First-principles data

| Compound | Space group | Case | lab value | Method | Result |
|---|---|---|---|---|---|
| orthorhombic CoSc₃O₇ | Amm2, No. 38 | - | - | r²SCAN, for its lowest face | surface energy 1.04 J/m²; work function 6.24 eV |
| orthorhombic CeRu₂CP(110) surface | Cmcm, No. 63 | - | - | r²SCAN+rVV10 | work function 2.10 eV |
| Ca3Ni4Cr(SO4)8 | P-1 | - | - | r²SCAN+U | bulk modulus 71 GPa |
| K2HgO2 | I4/mmm | (211) surface | - | r²SCAN+rVV10 | surface energy 0.41 J/m2 |
| trigonal ordered ZnTe₀.₈Se₀.₂ | P3m1, No. 156 | - | - | the study of doping limits (r²SCAN+rVV10, against HSE06's band edges) | n-type doping limit below the conduction-band bottom -0.14 eV |
| TmNiSb | F-43m | (100) surface, no spin | - | r²SCAN | work function 3.38 eV |
| monoclinic Zr₃N₄ (trizirconium tetranitride) | C2/m, No. 12 | - | Zr3N4 (phase not stated): density = 5.9 g/cm³ | r²SCAN | density 6.36 g/cm³; cohesive energy 6.94 eV/atom |
| cubic Fe₃₁Cu | Fm3̄m, No. 225 | - | - | r²SCAN | net magnetic moment 2.57 μB/atom |
| tetradymite (Bi₂Te₂S) | - | - | volume = 32.29 Å³/atom (diffraction) | optB86b-vdW | volume 31.7 Å³/atom |
| monoclinic K₂HfF₆ (potassium hafnium fluoride) | C2/c, No. 15 | - | density = 4.76 g/cm³ | r²SCAN+rVV10 | density 4.92 g/cm³; energy above competing phases -23 meV/atom; cohesive energy 5.30 eV/atom |
| Nb2RuB2 | P4/mnc | interstitial N | - | r²SCAN | binding energy of one added N atom 0.46 eV; volume that one added N atom takes up 5.9 Å³; change of the cell's net moment with one N atom added 0.00 μB |
| hexagonal Sc₅Si₃(101̄0) surface | P6₃/mcm, No. 193 | - | - | r²SCAN | surface energy 1.63 J/m2 |